{"formula": "InMg3", "sg": "P6_3/mmc", "xc": "DFT-r2SCAN", "magnetization M [μ_B/atom]": 0.0}
{"formula": "LiZnPS4", "sg": "I-4", "xc": "DFT-r2SCAN", "V/N [Å³/atom]": 21, "expt.": "volume = 20.96 Å³/atom (diffraction)"}